rhombohedral CuLaO3 in R-3c, uniaxial strain ε = +1% along [11-20] / r2SCAN / average volume per atom: 11.5 Å^3/atom; vs observed: unstrained CuLaO3 (R-3c): volume = 11.54 Å³/atom (diffraction)
orthorhombic H6NbRb in Pmmm, at a pressure of 2.5 GPa / rVV10 / average volume per atom: 10.9 Å^3/atom
tetragonal GeLa2Pd4Sb3 in P-4m2 / r2SCAN / average volume per atom: 22.1 Å^3/atom
monoclinic Al9NbTi2 in C2/m / r2SCAN / average volume per atom: 15.7 Å^3/atom
tetragonal AlFeSe4Sr in P4/nbm, at a pressure of 2 GPa / WC / average volume per atom: 24.2 Å^3/atom
tetragonal Ge2Mo5Ti in P-4m2, at a pressure of 12 GPa / PBEsol / average volume per atom: 14.1 Å^3/atom
tetragonal Dy2Pt3ReSi4 in P-4m2 / HSE12 / average volume per atom: 16.9 Å^3/atom
monoclinic Cd4HgS4Te in Cm, biaxial ε∥ = -1.6%, (001) plane / r2SCAN / average volume per atom: 27.0 Å^3/atom
monoclinic Ge3Se5Sn3Te in C2/m / PBEsol / average volume per atom: 24.8 Å^3/atom
orthorhombic ordered Si0.25Ge0.75 in Imm2 / vdW-DF-cx / average volume per atom: 22.8 Å^3/atom
tetragonal As2F2OSr2Ti2 in I4/mmm / r2SCAN / average volume per atom: 17.7 Å^3/atom
trigonal HgSe2Te4Zn5 in P3m1 / r2SCAN / average volume per atom: 27.7 Å^3/atom